{"formula": "Cl3 Cs1 Sc1", "sg": "P6₃/mmc", "xc": "r2SCAN", "atomic volume [Å3/atom]": 29.2, "experiment": "volume = 28.28 Å³/atom (diffraction)"}
{"formula": "Br3 Na1 Pd1", "sg": "R3̄", "xc": "r2SCAN+rVV10", "atomic volume [Å3/atom]": 26.2}
{"formula": "Li3 Mg1 Ni2 O6", "sg": "C2/m", "xc": "r2SCAN+U", "atomic volume [Å3/atom]": 8.2}
{"formula": "O6 Os1 Sr2", "sg": "Fm3̄m", "xc": "PBE", "atomic volume [Å3/atom]": 14.1}
{"formula": "Bi2 Pb1 Se4", "sg": "R3̄m", "xc": "r2SCAN+rVV10", "atomic volume [Å3/atom]": 29.1}
{"formula": "Li1 Nd1 S1 Te1", "sg": "R3̄m", "xc": "r2SCAN", "atomic volume [Å3/atom]": 26.1}
{"formula": "Co2 Mg1 Sc2", "sg": "P4/mbm", "xc": "PBE", "atomic volume [Å3/atom]": 16.8}
{"formula": "KTlI2", "sg": "Cm", "xc": "r2SCAN", "atomic volume [Å3/atom]": 48.0}